Simulation summary

We ran hybrid DFT (HSE06) on Cs₂F₄V [I4/mmm, no. 139] (remark: not the ground state) and found that its lattice constant a is 4.288 Å, its lattice constant c is 14.91 Å, its density is 4.758 g/cm³, its mean distance to the nearest neighbour is 2.372 Å and its shortest distance between two atoms is 2.082 Å.
We ran DFT (PBEsol) on Cd₃HgS₃Se [Amm2, no. 38] and found that its lattice constant a is 4.176 Å, its lattice constant b is 8.346 Å and its lattice constant c is 11.79 Å.
We ran r²SCAN+D3(BJ) on Bi substituting for Te (site 3 of 6) in MoSeTe₃W [Pm, no. 6] (8.33% Bi) and found that its lattice constant a is 6.213 Å, its lattice constant b is 3.411 Å, its lattice constant c is 14.16 Å, its mean distance from the doped site to its 3 nearest neighbours is 2.865 Å and its change in volume per atom is -0.286 %.
When Cl₂OOs [Immm, no. 71] is calculated with r²SCAN+D3(BJ), the lattice constant a is 3.595 Å, the lattice constant c is 11.05 Å, the density is 6.258 g/cm³, the mean distance to the nearest neighbour is 2.121 Å and the mean distance from Cl to its 2 nearest neighbours is 2.392 Å. In experiments on Cl2OOs (Immm), a = 3.575 Å (on the paper's own axes).
We ran DFT (r2SCAN) on Sn substituting for Sb (site 6 of 7) in InGa3Al3Sb7 [R3m] (1 in 28) and found that its lattice constant a is 4.386 Å, its lattice constant c is 75.60 Å, its mean distance from the doped site to its 4 nearest neighbours is 2.636 Å and its change in volume per atom is -0.021 %.
We ran DFT (r2SCAN) on Na substituting for Mg in orthorhombic magnesium silicon nitride (1 in 8) and found that its lattice constant a is 5.292 Å, its lattice constant b is 6.491 Å, its lattice constant c is 5.019 Å, its mean distance from the doped site to its 4 nearest neighbours is 2.294 Å and its change in volume per atom is 1.646 %.
When PtTa [P4/mmm, no. 123] is calculated with DFT (r2SCAN), the lattice constant a is 2.804 Å, the lattice constant c is 4.101 Å, the density is 19.37 g/cm³, the mean distance to the nearest neighbour is 2.804 Å and the shortest distance between two atoms is 2.804 Å.
When Ir substituting for Cd in stannite-type CdCu₂SiTe₄ (1 in 4) is calculated with DFT (r2SCAN), the lattice constant a is 6.130 Å, the lattice constant c is 11.69 Å, the mean distance from the doped site to its 4 nearest neighbours is 2.570 Å and the change in volume per atom is -1.997 %.
We ran DFT (r2SCAN) on Ag substituting for Pd in Ga₂MgPd₄Sc [P4/mmm, no. 123] (1 in 16) and found that its lattice constant a is 4.472 Å, its lattice constant c is 6.214 Å, its mean distance from the doped site to its 14 nearest neighbours is 2.931 Å and its change in volume per atom is 0.700 %.
We ran DFT (r2SCAN) on HfPd2Au6 [C2/m] and found that its lattice constant a is 12.45 Å, its lattice constant b is 3.989 Å, its lattice constant c is 6.558 Å, its density is 16.94 g/cm³, its mean distance to the nearest neighbour is 2.831 Å and its β of the conventional cell is 108.7 °.
When CaCu2Sb2O4Se2 [I4/mmm] is calculated with r²SCAN+D3(BJ), the lattice constant a is 3.728 Å and the lattice constant c is 25.54 Å.
We ran DFT (r2SCAN) on In substituting for Al in Cu2Sb-type manganese aluminum germanide (1 in 8) and found that its lattice constant a is 3.894 Å, its lattice constant c is 6.018 Å, its mean distance from the doped site to its 9 nearest neighbours is 2.765 Å and its change in volume per atom is 2.559 %.
We ran DFT (r2SCAN) on GeSe2 [I-42d] and found that its lattice constant a is 5.959 Å and its lattice constant c is 9.531 Å. Experimentally, it has a = 5.731, c = 9.691 Å (powder X-ray diffraction).
We ran DFT (r2SCAN) on In substituting for Y in MnS₄Y₂ [I4₁/amd, no. 141] (1 in 8) and found that its lattice constant a is 7.820 Å, its lattice constant c is 11.04 Å, its mean distance from the doped site to its 6 nearest neighbours is 2.667 Å and its change in volume per atom is -0.986 %.
We ran DFT (r2SCAN) on Ga substituting for Si in titanium orthosilicate [F4̄3m, no. 216] (1 in 4) and found that its lattice constant a is 8.015 Å, its mean distance from the doped site to its 4 nearest neighbours is 1.812 Å and its change in volume per atom is 4.532 %.
When Bi₂O₉Si₃ [P6₃/m, no. 176] is calculated with hybrid DFT (HSE06), the lattice constant a is 6.862 Å and the lattice constant c is 9.616 Å.
We ran hybrid DFT (HSE06) on RbLi2AcBi2 [C2/m] and found that its lattice constant a is 8.509 Å, its lattice constant b is 4.917 Å, its lattice constant c is 9.647 Å, its density is 6.125 g/cm³, its mean distance to the nearest neighbour is 3.116 Å and its mean distance from Bi to its 3 nearest neighbours is 2.847 Å.
We ran r²SCAN+rVV10 on Sn substituting for Se in 1T-titanium(IV) selenide (1 in 18) and found that its lattice constant a is 3.537 Å, its lattice constant c is 6.062 Å, its mean distance from the doped site to its 3 nearest neighbours is 3.085 Å and its change in volume per atom is -1.075 %.
When Te substituting for Br (1-fold site) in Br₃InMg [Pnma, no. 62] (8.33% Te) is calculated with DFT (r2SCAN), the lattice constant a is 9.586 Å, the lattice constant b is 3.924 Å, the lattice constant c is 15.62 Å, the mean distance from the doped site to its nearest neighbour is 2.949 Å and the change in volume per atom is -0.007 %.
When Se substituting for Mg in MgSiO3 post-perovskite [Cmcm] (8.33% Se) is calculated with hybrid DFT (HSE06), the lattice constant a is 2.674 Å, the lattice constant b is 9.206 Å, the lattice constant c is 6.786 Å, the mean distance from the doped site to its 8 nearest neighbours is 2.329 Å and the change in volume per atom is 3.284 %.
We ran DFT (r2SCAN) on Ti5Si3 [P63/mcm] and found that its lattice constant a is 7.450 Å and its lattice constant c is 5.112 Å. When it is measured, a = 7.448, c = 5.114 Å (hexagonal).
We ran DFT (r2SCAN) on K2NiF4-type SRO214 and found that its lattice constant a is 3.856 Å, its lattice constant c is 12.82 Å, its density is 5.926 g/cm³, its mean distance to the nearest neighbour is 2.119 Å and its mean distance from Ru to its 6 nearest neighbours is 1.979 Å. Measurements on it find a = 3.87, c = 12.74 Å (K2NiF4 type) and a density of 5.911 g/cm³ (K2NiF4 type).
We ran DFT (PBEsol) on Co₅IrNi [I4mm, no. 107] and found that its lattice constant a is 2.531 Å, its lattice constant c is 24.12 Å, its density is 11.73 g/cm³, its mean distance to the nearest neighbour is 2.453 Å and its shortest distance between two atoms is 2.424 Å.
When AsIn₄N₂P [P3m1, no. 156] is calculated with DFT (r2SCAN), the lattice constant a is 3.873 Å and the lattice constant c is 12.83 Å.
When Ge₆STe₅ [Pm, no. 6] is calculated with DFT (r2SCAN), the lattice constant a is 4.404 Å, the lattice constant b is 4.123 Å and the lattice constant c is 18.11 Å.
When C₂LiLuO₆ [R3̄, no. 148] is calculated with DFT (r2SCAN), the lattice constant a is 4.798 Å and the lattice constant c is 15.62 Å.
When Pd substituting for Ni in Al₃Co₆Ni₂Pt [P1̄, no. 2] (1 in 4) is calculated with DFT (PBEsol), the lattice constant a is 4.429 Å, the lattice constant b is 5.069 Å, the lattice constant c is 6.715 Å, the mean distance from the doped site to its 12 nearest neighbours is 2.577 Å and the change in volume per atom is 1.783 %.
When a (110)-oriented slab of AuSc (about 14 Å thick) is calculated with DFT (PBEsol), the lattice constant a is 3.354 Å, the lattice constant b is 4.743 Å, the mean distance to the nearest neighbour is 2.825 Å and the height between the outermost atoms is 12.09 Å.
We ran DFT (PBEsol) on Ga substituting for Ge in GeMn₃ [P6₃/mmc, no. 194] (16.7% Ga) and found that its lattice constant a is 5.083 Å, its lattice constant c is 4.102 Å, its mean distance from the doped site to its 12 nearest neighbours is 2.549 Å and its change in volume per atom is -0.242 %.
When Te substituting for As in AsBe₂P₃Si₂ [C2, no. 5] (1 in 6) is calculated with DFT (r2SCAN), the lattice constant a is 11.56 Å, the lattice constant b is 5.191 Å, the lattice constant c is 5.172 Å, the mean distance from the doped site to its 4 nearest neighbours is 2.497 Å and the change in volume per atom is 0.918 %.
We ran DFT (r2SCAN) on Ta substituting for vanadium in TiV₄W [F4̄3m, no. 216] (1 in 16) and found that its lattice constant a is 7.045 Å, its mean distance from the doped site to its 6 nearest neighbours is 2.570 Å and its change in volume per atom is 1.647 %.
When HfSi₂TaW₂ [Fmm2, no. 42] is calculated with DFT (r2SCAN), the lattice constant a is 5.057 Å, the lattice constant b is 8.725 Å and the lattice constant c is 8.492 Å.